When Y<sub>3</sub>Au<sub>2</sub>Ga (P4/mmm) is calculated with GGA-PBEsol, the electronic density of states near the Fermi level (within about 0.4 eV) is 0.662 states/eV per atom. We ran SCAN+rVV10 on Zr<sub>6</sub>AgIn (Pm-3) and found that its electronic density of states near the Fermi level (within about 0.4 eV) is 0.911 states/eV per atom. When a (10-10) thin film of Ti<sub>2</sub>Ge (ca. 12 Å thick, outermost titanium exchanged for tungsten) is calculated with GGA-PBEsol, the mean nearest-neighbor separation is 2.553 Å, the separation of the outermost nuclei along the surface normal is 10.47 Å and the first-neighbor distance from a substitutional site to the film's host atoms is 2.454 Å. We ran r²SCAN on the (010) surface of Sr<sub>2</sub>Ga<sub>2</sub>Ge (C2/m) (slab thickness = 8.4 Å) and found that its electronic density of states near the Fermi level (within about 0.2 eV) is 0.605 states/eV per atom. We ran SevenNet-l3i5 (machine-learned potential) on a substitutional Bi impurity at the Ge site (site 2 of 3) in Ca<sub>2</sub>Pt<sub>3</sub>PdGe<sub>4</sub> (C222) (substituted fraction x = 1/12) and found that its substitution energy E<sub>sub</sub> is 1.08 eV. We ran LDA on a substitutional vanadium impurity at the Cu site in infinite-layer CaCuO<sub>2</sub> (substituted fraction x = 1/8) and found that its electronic density of states near the Fermi level (within about 0.4 eV) is 0.230 states/eV per atom, its DOS spin polarization near E<sub>F</sub> is 1.80 %, its net spin magnetization integrated over the cell is 0.565 μB and its maximum local spin moment is 0.352 μB. We ran HISS on the (11-20) surface of CrTi<sub>2</sub>ZrN<sub>4</sub> (R3m) (slab thickness = 7.6 Å) (remark: doubtful: the result may have an error that comes from the set-up or the analysis) and found that its maximum local spin moment is 2.802 μB. We ran HSE on Ti<sub>3</sub>TaN (Pm-3m) and found that its volume per atom is 14.3 Å3/atom. When In<sub>4</sub>PAs<sub>3</sub> (Cm) is calculated with SevenNet-0 (machine-learned potential), the volume per atom is 28.7 Å3/atom. When a substitutional Ag impurity at the Au site in Au<sub>2</sub>Cu (I4/mmm) (substituted fraction x = 1/18) is calculated with GGA-PBEsol, the substitution energy E<sub>sub</sub> is 0.04 eV. When Fe4Pt4Ni (I4/mmm) is calculated with r²SCAN (remark: doubtful: it includes the strain energy of another functional's geometry), the ΔH<sub>f</sub> is -0.21 eV atom⁻¹. We ran N12 on Ca<sub>3</sub>Pd<sub>2</sub>Ag<sub>7</sub> (R-3m) (remark: doubtful: it includes the strain energy of another functional's geometry) and found that its ΔH<sub>f</sub> is -0.21 eV atom⁻¹. When the (11-20) surface of Cd<sub>5</sub>SSe<sub>3</sub>Te (R3m) (slab thickness = 4.3 Å) is calculated with HSE, the VBM depth below vacuum is 6.23 eV. We ran r2SCAN+D3(BJ) on C<sub>3</sub>Se<sub>2</sub>Cl<sub>4</sub> (P2<sub>1</sub>/m) and found that its unit-cell parameter a is 5.364 Å, its unit-cell edge length b is 8.590 Å and its lattice parameter c is 8.386 Å. When the (11-20) face of rhombohedral Sr2AuN (R-3m, #166) (5.7 Å film) is calculated with HISS, the conduction band minimum below the vacuum level is 2.56 eV. We ran GGA-PBEsol on the (110) surface of Hf<sub>5</sub>CN<sub>4</sub> (C2/m) (slab thickness = 6.0 Å) and found that its electronic density of states near the Fermi level (within about 0.2 eV) is 0.356 states/eV per atom. We ran r2SCAN+D3(BJ)+SOC on the (110) surface of MoRh2Al (P4/mmm) (7.9 Å film) and found that its electronic density of states near the Fermi level (within about 0.2 eV) is 0.727 states/eV per atom. We ran r²SCAN on a neutral missing Y atom (next to 2 N and 4 O) in Y<sub>3</sub>NO<sub>3</sub> (R-3m) (28-atom supercell) and found that its avg. 1NN radial relaxation around the defect (+ outward, − inward) is 0.232 Å and its maximum change in position of a host atom is 0.330 Å. We ran r2SCAN+SOC on AuCu<sub>4</sub>Mg<sub>2</sub>Zn<sub>2</sub> (Imm2) (remark: doubtful: it includes the strain energy of another functional's geometry) and found that its mixing energy relative to AuCu<sub>4</sub>Zn<sub>4</sub> and AuCu<sub>4</sub>Mg<sub>4</sub> in the I4/mmm structure is -13.68 meV per atom. When neutral antisite Co on the Ga sublattice in Co<sub>3</sub>Ga<sub>3</sub>Ge (R-3m) (28-atom supercell) is calculated with r²SCAN, the avg. 1NN radial relaxation around the defect (+ outward, − inward) is 0.004 Å and the maximum change in position of a host atom is 0.066 Å. When a substitutional Re impurity at the Al site (6-fold site) in Cu<sub>2</sub>Al<sub>3</sub> (P-3m1) (substituted fraction x = 1/18) is calculated with HSE, the electronic density of states near the Fermi level (within about 0.4 eV) is 0.244 states/eV per atom. We ran OFR2 on a (001) thin film of ZnInGa (slab thickness of about 12 Å, indexed in the ordered cell, Ga atoms nearest the surface replaced with Al) (remark: doubtful) and found that its workfunction is 3.75 eV. When MgZnTe<sub>2</sub> (Fdd2) is calculated with M05, the theoretical bandgap energy is 3.76 eV. When Co<sub>2</sub>N (Pnnm) is calculated with GGA-PBEsol, the volume per atom is 8.8 Å3/atom. In the lab, Co2N (Pnnm) shows a volume of 9.52 Å³/atom (diffraction). We ran SOGGA on MnIr<sub>3</sub> (I4/mmm) and found that its electronic density of states near the Fermi level (within about 0.4 eV) is 0.933 states/eV per atom and its maximum local spin moment is 2.693 μB. When L10 NiMn (P4/mmm) is calculated with GGA-PBEsol, the density is 7.975 g/cm³, the mean nearest-neighbor separation is 2.486 Å and the average distance d<sub>avg</sub> from Mn to the 12 nearest atoms is 2.614 Å. We ran HSEsol on a neutral La vacancy in LaYGa2Al2 (P-3m1) (24-atom cell) and found that its electronic density of states near the Fermi level (within about 0.4 eV) is 0.460 states/eV per atom. When ScZrInGa (P4mm) is calculated with HSE, the electronic density of states near the Fermi level (within about 0.2 eV) is 0.528 states/eV per atom. We ran GGA-PBEsol on a neutral K self-interstitial in K<sub>2</sub>NiBr<sub>5</sub> (I4mm) (32-atom supercell) and found that its maximum change in position of a host atom is 3.180 Å. When a neutral missing As atom (site 6 of 8) in GaAl<sub>3</sub>As<sub>4</sub> (R3m) (48-atom supercell) is calculated with HSE, the theoretical energy gap between occupied and unoccupied states is 0.000 eV. We ran PET-OMAD-S (machine-learned potential) on a substitutional Ga impurity at the Ge site in Ru<sub>4</sub>GeSi<sub>3</sub> (P4/mmm) (substituted fraction x = 1/4) and found that its substitution energy E<sub>sub</sub> is -0.48 eV. When the (110) surface of RuNi<sub>2</sub>Ga<sub>3</sub> (P4/mmm) (slab thickness = 8.5 Å) is calculated with HSE (remark: doubtful: it includes the strain energy of another functional's geometry), the surface energy γ is 1.46 J/m2.